We ran rigid-ion Morse (force field) on the calcium zinc oxide Ca5ZnO6 [C2/m] and found that its volume is 12.9 Å³ per atom.
When Li2CdGeS4 [Fmm2] is calculated with PBEsol (remark: doubtful: it relaxed to a cell whose proportions differ from the given one's by over 8%), the volume is 20.9 Å³ per atom. In experiments on Li2CdGeS4 (Pmn21), the volume is 21.10 Å³/atom (296 K, diffraction).
When the Fe-Ni compound FeNi5 [Cmmm] is calculated with MACE-MPA-0 (machine-learned potential), the volume is 11.1 Å³ per atom.
We ran PBEsol on the Sc-Fe-Zn compound Sc6FeZn5 [Immm] and found that its volume is 17.3 Å³ per atom.
We ran r²SCAN+rVV10 on the Ti-Ni-Ag compound Ti4NiAg [P4/mmm] and found that its volume is 15.6 Å³ per atom.
We ran PBEsol on the V-Ni-Al compound VNi4Al [C2/m] (remark: doubtful: it relaxed to a cell whose proportions differ from the given one's by over 8%) and found that its volume is 11.1 Å³ per atom.
We ran SevenNet-l3i5 (machine-learned potential) on GaIn3PSb3 [Cm] and found that its volume is 32.0 Å³ per atom.
We ran PBEsol on Y6PdCu5 [Cmmm] and found that its volume is 20.2 Å³ per atom.
When the strontium aluminum tin germanide Sr3Al2SnGe [Imm2] is calculated with SevenNet-0 (machine-learned potential), the volume is 30.3 Å³ per atom.
We ran PET-OMat-S (machine-learned potential) on Ti6BP2 [P-62m] and found that its volume is 14.1 Å³ per atom.
When Nb3TaN4O4 [Cm] is calculated with MACE-MPA-0 (machine-learned potential), the volume is 14.1 Å³ per atom.
We ran r²SCAN+D3(BJ) on Zn5S4Te [I-4] and found that its volume is 20.8 Å³ per atom.
We ran PBEsol on ZnIn2S4 [P-42m] and found that its volume is 23.4 Å³ per atom. As measured, ZnIn2S4 (R3m) has a volume of 22.90 Å³/atom (diffraction).
When the potassium chromium osmium oxide KCrOsO6 [P312] is calculated with r2SCAN (remark: not the ground state), the volume is 14.7 Å³ per atom.
We ran MACE-MPA-0 (machine-learned potential) on the Li-Mg-W-Pd compound LiMgWPd9 [I4/mmm] and found that its volume is 15.4 Å³ per atom.
When yttrium hypocarbide electride is calculated with r2SCAN, the volume is 23.2 Å³ per atom. When Y2C (R-3m) is measured, the volume is 22.71 Å³/atom (diffraction).
When the Ti-Ir-Rh compound Ti2Ir5Rh [I4/mmm] is calculated with PBEsol, the volume is 14.0 Å³ per atom.
We ran r2SCAN on the V-Cr-Os-Ru compound V6CrOs4Ru [Imm2] and found that its volume is 13.3 Å³ per atom.
When the Ru-Rh-Ni-Cu compound RuRhNi2Cu8 [I4/mmm] is calculated with HSE06 (remark: doubtful), the volume is 12.2 Å³ per atom.
We ran PBEsol on Al4FeMnMo6C4 [Cm] and found that its volume is 12.4 Å³ per atom.
When BaAgCuSeS [C2/m] is calculated with BEEF-vdW, the volume is 24.4 Å³ per atom.
We ran PBEsol on the Sc-Mn-Zn-Cd compound Sc2Mn3Zn2Cd2 [Fmm2] and found that its volume is 15.3 Å³ per atom.
We ran MACE-MPA-0 (machine-learned potential) on cadmium hafnate [R-3] and found that its volume is 13.5 Å³ per atom.
We ran SevenNet-0 (machine-learned potential) on the magnesium neodymium silicide Mg2NdSi2 [P4/mmm] and found that its volume is 21.1 Å³ per atom.